Computed values

| compound | symmetry | theory | remark | result | observed |
|---|---|---|---|---|---|
| AlC3Ta4 MAX phase | - | AM05 | the same as without the splitting, since it is a metal in AM05 | frequency of the highest optical mode at Γ with LO–TO splitting 729 cm-1 | - |
| t-Na3S4Sb | - | LAK | without LO-TO splitting | highest Γ-point phonon frequency 397 cm-1 | - |
| O11Pr2Te4 | C2/c, no. 15 | GGA-PBE | - | E_form -1.8 eV/atom | - |
| Au2Lu | I4/mmm, no. 139 | HSEsol | - | E_form -0.9 eV/atom | - |
| CdGe2Na2Se6 | Cc, no. 9 | GGA-PBE | - | mean atomic volume 29 A^3/atom | volume 27.11 Å³/atom (296 K, diffraction) |
| demicheleite-(I) (BiIS) | Pnma, no. 62 | BLYP | it relaxed far from the starting structure | computed Eg 1.9 eV | band gap 1.56 eV (experimental value quoted from Springer Materials) |
| fluorite-type AuGa2 | - | HSE | - | mean atomic volume 19 A^3/atom | volume 18.57 Å³/atom (diffraction) |
| kyawthuite (BiSbO4) | C2/c | r2SCAN+D4 | - | mean atomic volume 13 A^3/atom | volume 12.86 Å³/atom (293 K, diffraction) |
| MgO | Fm-3m | HSE | - | ωTO(Γ) 393 cm-1 | zone-centre TO phonon 398 cm⁻¹ (300 K, absorption spectra) |
| AgGdGe | P-62m, no. 189 | AM05 | - | net spin moment 2.3 μ_B/atom | - |
| Cl5KPb2 | P21/c, no. 14 | r2SCAN+D4 | it relaxed far from the starting structure | E_form -1.7 eV/atom | - |
| Ti2CS | P63/mmc | GGA-PBE | - | mean atomic volume 12 A^3/atom | volume 12.49 Å³/atom (diffraction) |